Simulation summary

crystal & symmetry & system & method & remark & result & measured \\
\hline
S$_2$Sb$_2$SnTe$_2$ & No. 160 & Se replacing Te (SeTe) (3-fold site), 1 in 8 & rev-vdW-DF2 & - & lattice parameter a 4.143 Å; lattice parameter c 39.25 Å; mean distance between the dopant and its 3 nearest neighbours 2.804 Å; relative change in mean atomic volume -0.871 % & - \\
Al$_9$Ir$_2$ & No. 14 & (001)-oriented surface, 4.4 Å film & DFT-PBE & - & D(E) averaged from about 0.2 eV below to about 0.2 eV above E$_F$ 0.504 states/eV per atom & - \\
Li$_2$NbO$_6$Ta & No. 5 & - & DFT (LDA) & - & average volume per atom 11.4 Å^3/atom & - \\
Al$_4$CuRu & No. 166 & - & PET-OMat-S (machine-learned potential) & - & enthalpy of formation -0.26 eV per atom & - \\
NiFe & Pmma & (001) surface, 8.6 Å film & DFT-PBEsol & - & magnetization M 1.67 μ_B/atom & - \\
GaN$_3$Sc$_2$ & No. 139 & (001)-oriented surface, 19.7 Å film & DFT (LDA) & - & electron affinity χ 3.72 eV & - \\
CuPt-ordered InGaSb2 & R3m & - & MACE-MPA-0 (machine-learned potential) & - & enthalpy of formation -0.13 eV per atom & - \\
Al$_2$AsGaSb$_2$ & No. 156 & (11$\bar{2}$0)-oriented surface, 6.4 Å film & PET-OMat-S (machine-learned potential) & - & specific surface energy 0.54 J/m^2 & - \\
C$_2$SiZr & No. 160 & - & SCAN & - & electron effective mass m* 0.50 m_0 & - \\
θ-TaN & P-6m2 & (11-20) surface, 5.9 Å film & PET-OMAD-S (machine-learned potential) & - & specific surface energy 3.02 J/m^2 & - \\
KBiS2 & R-3m & (11-20) surface, 10.4 Å film & DFT-HSE06 & - & calculated band gap E$_g$ 1.80 eV & KBiS2 (R-3m): optical gap = 1.55 eV (at room temperature, by diffuse reflectance, on a powder) \\
H$_2$NaO$_2$Rb & No. 6 & P replacing O (PO) (5-fold site), under +1% of biaxial strain in the (001) plane (on the ordered crystal's own axes), 1 in 12 & DFT-HSE06 & - & calculated E$_{gap}$ (HOMO-LUMO) 1.698 eV; total spin magnetic moment of the cell 1 μB; highest spin magnetic moment among all atomic sites 0.084 μB & - \\
Br$_4$Cl$_5$Cs$_3$P$_2$ & No. 1 & - & DFT-r2SCAN & - & ρ 3.516 g cm⁻³; average distance from each atom to its closest neighbor 2.635 Å; lattice parameter a 7.522 Å; lattice constant b 7.563 Å; lattice parameter c 9.151 Å; mean nearest-neighbour (NN) separation for chlorine 2.326 Å & - \\
C$_3$Hf$_2$Mo$_2$ & No. 160 & - & DFT-PBEsol & - & lattice parameter a 3.124 Å; lattice parameter c 30.39 Å & - \\
monoclinic CoGe & - & (110)-oriented surface, 3.6 Å film & DFT-PBE & - & workfunction 4.56 eV & - \\
BiGa$_2$Sb & No. 160 & (11$\bar{2}$0)-oriented surface, 11.2 Å film & PBE+D3 & doubtful: it includes the strain energy of another functional's geometry & specific surface energy 0.54 J/m^2 & - \\
BiSSb$_3$SeTe$_4$ & - & nanosheet & HSE06@PBE & - & ionization potential (IP) 5.14 eV & - \\
NbP$_2$Ta & No. 44 & neutral missing Ta atom (VTa), 36-atom cell, from the pure elements & MACE-MPA-0 (machine-learned potential) & - & defect formation energy 2.82 eV & - \\
Bi$_2$SrZr & No. 166 & - & DFT-PBEsol & - & enthalpy of formation -0.62 eV per atom & - \\
C$_3$GeSi$_6$Sn$_2$ & No. 1 & - & PET-OMat-S (machine-learned potential) & doubtful: the cell and its end members may not have kept one structure & mixing energy relative to Si$_3$Ge$_2$Sn and Si$_3$C$_2$Sn in the Cm structure 69.59 meV atom⁻¹ & - \\
In$_2$Sb$_2$Se$_3$Te$_3$ & No. 8 & - & PBE+D3(BJ) & doubtful & D(E) averaged from about 0.2 eV below to about 0.2 eV above E$_F$ 0.091 states/eV per atom & - \\
O$_8$Ti$_3$Zr & No. 21 & Nb replacing Ti (NbTi) (site 1 of 2), 1 in 9 & DFT-PBEsol & doubtful & total spin magnetic moment of the cell 0.000 μB; highest spin magnetic moment among all atomic sites 0.000 μB & - \\
In2Ga4Sb3As3 & P3m1 & - & DFT-HSE06 & doubtful: the step to a band edge, which was taken from another method's bands, may not hold here & calculated E$_{gap}$ (HOMO-LUMO) 0.000 eV & - \\
As$_2$BaCu$_2$ & No. 139 & Co replacing Cu (CoCu), 1 in 10 & PET-OMat-S (machine-learned potential) & - & substitution energy E$_{sub}$ -0.10 eV & - \\